Calculated properties

Formula & Symmetry & System & Theory & Remark & Result & expt. \\
\hline
rhombohedral LaInH6 & R-3m, No. 166 & - & HSE06 hybrid DFT & - & frequency of the lowest Γ-point optical mode (negative values denote imaginary frequencies) -351.7 cm⁻¹ & - \\
orthorhombic Pd10CdGaAs2 & Pmmm, No. 47 & ε_biax = +1% in the (100) plane, all other strains zero & DFT (PBEsol) & - & density of states within about 0.4 eV of the Fermi energy 0.340 states/eV per atom; strain energy 3.364 meV atom⁻¹; avg. in-plane stress (+ = tension) 3.521 GPa & - \\
monoclinic MgCu7O8 & Cm, No. 8 & - & SevenNet-l3i5 (machine-learned potential) & doubtful: it relaxed to a cell whose proportions differ from the given one's by over 8%; without LO-TO splitting & highest Γ-point phonon frequency 502 cm⁻¹ & - \\
UPSe & P4/nmm & - & r2SCAN meta-GGA & - & E_f -1.31 eV per atom & - \\
cubic Ca8Cu & Fm-3m, No. 225 & - & SG4 & - & compression modulus 20 GPa & - \\
monoclinic PdNiSi2 & P21/m, No. 11 & 6 GPa & optB88-vdW & - & mean atomic volume 13.4 A^3/atom & - \\
tetragonal Ba4Zr3O10 & I4/mmm, No. 139 & - & rigid-ion Morse (force field) & without LO-TO splitting & highest Γ-point phonon frequency 827 cm⁻¹ & - \\
hexagonal SrRuO3 & P63mc, No. 186 & 15 GPa & SevenNet-0 (machine-learned potential) & doubtful & mean atomic volume 11.9 A^3/atom & SrRuO3 (Pnma) at ambient pressure: volume = 12.08 Å³/atom (diffraction) \\
orthorhombic InSb & Cmcm, No. 63 & shear strain of +4.5% between the [010] and [100] directions & MACE-MPA-0 (machine-learned potential) & - & strain energy 2.447 meV atom⁻¹; shear component of the stress tensor 0.583 GPa & - \\
monoclinic SnMnS3 & P21/m, No. 11 & - & DFT-LDA & - & density of states within about 0.2 eV of the Fermi energy 0.374 states/eV per atom; spin polarization near EF -64.70 %; max. atomic spin moment ms 2.524 μB & - \\
tetragonal MgHgPb2As4 & I-4, No. 82 & under biaxial strain of +1% in the (001) plane & DFT (PBEsol) & - & mean atomic volume 29.6 A^3/atom & - \\
B2 TiRu & - & uniaxial strain ε = -1.5% along [111] & r2SCAN meta-GGA & - & lattice parameter along the a axis 3.065 angstrom; mass density 8.593 g/cm^3; avg. NN distance rNN 2.619 angstrom; min. Ru–1NN distance 2.619 angstrom; maximum distance from Ru to its first-shell neighbors 2.666 angstrom; mean strain normal to the load axis 0.496 % & unstrained TiRu (CsCl type, Pm-3m): a = 3.06 Å \\
monoclinic SbCl5 & P21/c, No. 14 & 4 GPa & rVV10 & - & frequency of the lowest Γ-point optical mode (negative values denote imaginary frequencies) 38.84 cm⁻¹ & - \\
Pt2Al3 & P-3m1 & -2% uniaxial strain along [11-20] & r2SCAN meta-GGA & - & density of states within about 0.2 eV of the Fermi energy 0.163 states/eV per atom; strain energy 4.168 meV atom⁻¹; uniaxial stress σ (positive in tension) -4.104 GPa & - \\
Ba2Li6In & P-3m1 & - & HSE06 hybrid DFT & - & density of states within about 0.2 eV of the Fermi energy 0.415 states/eV per atom; stiffness matrix element C11 25.40 GPa; stiffness matrix element C12 8.69 GPa; stiffness matrix element C13 10.93 GPa; stiffness matrix element C33 21.66 GPa; stiffness matrix element C44 -2.66 GPa & - \\
orthorhombic BaCuSO & Pmmm, No. 47 & uniaxial strain ε = -0.75% along [001] & DFT (PBEsol) & - & density of states within about 0.2 eV of the Fermi energy 0.395 states/eV per atom; average Fermi velocity 4.477 10⁵ m/s & - \\